InNbO3 in R-3; HSEsol; calculated band gap 1.43 eV
hexagonal As7 C8 Os1 Ti16 in P-6m2; r²SCAN; volume per atom 13.2 Å^3/atom
orthorhombic FeB2 (iron diboride) in Pnma; r²SCAN; elongation of the equilibrium crystal habit 1.09; Wulff shape flatness 1.16; fractional area of the dominant set of symmetry-equivalent faces on the Wulff polyhedron 22 %; surface energy weighted by Wulff facet area fractions 3.028 J/m2; ΔE_f (5 nm particle) 0.032 eV/atom; particle sphericity from the Wulff construction 0.95
HgCd2Se2S in Imm2; HSE; calculated band gap 1.09 eV
SrIr2Si2 in I4/mmm; the RPA on the volume (on r2SCAN's orbitals); equilibrium volume V_0 within the random phase approximation (RPA) 17.67 Å^3/atom
monoclinic Br32 Cd8 Cu1 In15 in Cm; HSEsol; calculated band gap 2.45 eV
orthorhombic Au3 Co5 in Cmmm; r²SCAN; net spin moment 1.24 μ_B/atom
6H-perovskite Ba3ZnSb2O9; HSE; calculated minimum direct band gap 4.13 eV
rhombohedral Ge2 Te3 in R-3m; optB86b-vdW; net spin moment 0.00 μ_B/atom
orthorhombic Rb2TiO3 (rubidium metatitanate) in Cmce; r2SCAN+rVV10; mass density 3.80 g/cc; E_hull (compound itself excluded from the hull) 24 meV per atom; cohesive energy 5.18 eV/atom
trigonal KAl(SO4)2 (potassium aluminium sulfate) in P-3m1; r²SCAN; volume per atom 13.5 Å^3/atom; vs measured: KAl(SO4)2 (P321): volume 12.72 Å³/atom (diffraction)
Zn4TeSe3 in R3m, neutral Zn vacancy; r2SCAN+rVV10; change in total supercell magnetisation on introducing a vacancy 0.00 μB